DFT results

According to r2SCAN+rVV10, CaZnSb2 (I4/mmm) has a Ca-site V_zz of 0.55 ×10²¹ V/m², an asymmetry parameter of the electric field gradient at Ca of 0.00, an absolute value of the nuclear quadrupole coupling constant of calcium of 0.546 MHz, a highest-frequency Ca NQR line of 0.117 MHz, a Zn-site V_zz of -1.28 ×10²¹ V/m² and an asymmetry parameter of the electric field gradient at Zn of 0.00. According to DFT-HSE06, Ba2FeO5Tl (Cmc21, no. 36) has a calculated lowest direct bandgap of 2.68 eV and a calculated energy gap including spin-orbit interaction of 2.67 eV. At the r2SCAN+U+rVV10 level, potassium nonachlorodimolybdate(III) (K3Mo2Cl9) (P63/m, no. 176) shows a potassium 3p occupation number per atom of 6.0, an occupied K 3p band center relative to the valence band maximum of -12.15 eV, a molybdenum 4d occupation number per atom of 4.6, an occupied Mo 4d band center relative to the valence band maximum of -2.59 eV, a chlorine 3p occupation number per atom of 5.5 and an occupied Cl 3p band center relative to the valence band maximum of -2.23 eV. According to DFT-r2SCAN, Sc5Al2Sn (I4/mcm) has a volume of 22 Å^3/atom. At the DFT-r2SCAN level, HfCrFeAl (F-43m) shows a volume of 15 Å^3/atom. According to DFT-r2SCAN, calcium hexafluorotitanate (CaTiF6) (R-3, no. 148) has a volume of 17 Å^3/atom. Experimentally, CaTiF6 (R-3m) has a volume of 16.99 Å³/atom (diffraction). According to DFT-r2SCAN, strontium hexafluorozirconate (SrZrF6) (Cmme, no. 67) has a mean net atomic charge of Sr from Bader analysis of 1.76 e, a mean net atomic charge of Zr from Bader analysis of 2.90 e and a mean net atomic charge of F from Bader analysis of -0.78 e. At the DFT-r2SCAN level, Sr3Al2SnO9 (P-3m1) shows a magnetisation μ_0M of 0.13 T and a P(E_F) of -89 %. At the DFT-HSE06 level, NpO2Cl2 (Pnma) shows a calculated energy gap of 2.7 eV. According to r2SCAN shifted to the HSE06 gap, cadmium chlorapatite (Cd5ClO12P3) has an E_onset (direct absorption, α = 1/μm) of 5.18 eV, a calculated offset of the absorption onset above the band gap of 1.22 eV, an E_onset (direct absorption, α = 10/μm) of 6.16 eV, an α_direct at λ = 589 nm of 0.00 per μm and an ideal solar conversion efficiency of a 0.5 micron thick PV cell without phonon-assisted absorption of 0.0 %. At the r2SCAN with spin–orbit coupling level, KY(TeO3)2 (Pnma) shows a hole-band spin splitting of 0.00 meV, a valence-band spin-splitting coefficient α of 0.00 eV Å, a CB spin splitting of 0.00 meV and a spin-splitting coefficient α_CB of 0.00 eV Å. According to DFT-HSE06, Cs2Na2P2Se6 (C2/m, no. 12) has a calculated lowest direct bandgap of 2.39 eV and a calculated energy gap including spin-orbit interaction of 2.35 eV. According to r2SCAN shifted to the HSE06 gap, čejkaite (sodium uranyl tricarbonate) (Cc, no. 9) has a long-wavelength refractive index of 1.66, a clamped-ion dielectric permittivity ε(∞) of 2.75, a n(589 nm) of 1.68, a Δn(λ → ∞) of 0.082, a Δn at 589 nm of 0.099 and an Abbe's number of 33. When Na4UO2(CO3)3 (phase not stated) is measured, the refractive index is 1.531 (at 589 nm, least principal value). At the DFT-r2SCAN level, N4ZnZr6 (Cmcm, no. 63) shows a bare Drude plasma energy of 3.20 eV, a lowest of the three principal unscreened plasma energies of 2.16 eV, a lowest volume plasmon energy E_p of 15.73 eV, a plasmonic quality factor −ε_1/ε_2 at 633 nm of 0.21, a total solar absorptance of an opaque surface of 42 % and a visible light transmittance of a 10 nm film of 27 %. At the r2SCAN+rVV10 level, Bi3MnSe6 (P21/m) shows a Bi 6s partial density of states at the Fermi level per eV per Bi atom of 0.035, a Bi 6p partial density of states at the Fermi level per eV per Bi atom of 0.076, a Mn 3d partial density of states at the Fermi level per eV per Mn atom of 0.58 and a Se 4p partial density of states at the Fermi level per eV per Se atom of 0.37. At the DFT-r2SCAN level, Co2NiPt (Pmma, no. 51) shows a calculated energy gap of 0.0 eV. At the DFT-r2SCAN level, AlCu2LaSn (P4/nmm, no. 129) shows a Re(ε) at 633 nm of -0.16 and a dielectric loss factor ε″ at 633 nm wavelength of 14. According to DFT-r2SCAN, MnZr8 (I4/mmm, no. 139) has a L* value of 79, an a* value of 3, a b* of 1 and a C* (CIELAB color) of 3. According to DFT-r2SCAN, KHoW2O8 (C2/c) has a bulk elastic modulus of 106 GPa. According to DFT-r2SCAN, Ga2Pd2Sc (Pmmn, no. 59) has an ε_2 at 0.5 eV excluding the intraband (Drude) term of 62, an ε_2 at 0.75 eV excluding the intraband (Drude) term of 42, an ε_2 at 1 eV excluding the intraband (Drude) term of 36, an ε_2 at 1.25 eV excluding the intraband (Drude) term of 25, an ε_2 at 1.5 eV excluding the intraband (Drude) term of 18 and an ε_2 at 2 eV excluding the intraband (Drude) term of 14. At the r2SCAN+rVV10 shifted to the HSE06 gap level, As2Ba2S5 (Pca21, no. 29) shows a calculated offset of the absorption onset above the band gap of 0.03 eV, an E_onset (direct absorption, α = 10/μm) of 2.40 eV, an α_direct at λ = 589 nm of 2.1 per μm and an ideal solar conversion efficiency of a 0.5 micron thick PV cell without phonon-assisted absorption of 21.3 %. According to DFT-r2SCAN, SnY5Zn2 (I4/mcm, no. 140) has a volume-normalized absorption cross section of a small nanosphere in water (400–700 nm) of 24 μm²/μm³ and a volume-normalized absorption cross section of a small nanosphere in water (700–1350 nm) of 6.6 μm²/μm³. According to DFT-r2SCAN, Ba2CoCuN (P4/mmm, no. 123) has a N-site V_zz of -2.55 ×10²¹ V/m², an asymmetry parameter of the electric field gradient at N of 0.00, an absolute value of the nuclear quadrupole coupling constant of nitrogen of 1.26 MHz and a highest-frequency N NQR line of 0.946 MHz. At the r2SCAN+U level, La4FeGa3O12 (P-1) shows a lanthanum 5d occupation number per atom of 1.1, an occupied La 5d band center relative to the valence band maximum of -2.73 eV, a lanthanum 4f occupation number per atom of 0.2, an occupied La 4f band center relative to the valence band maximum of -1.90 eV, an iron 3d occupation number per atom of 5.6 and an occupied Fe 3d band center relative to the valence band maximum of -5.53 eV.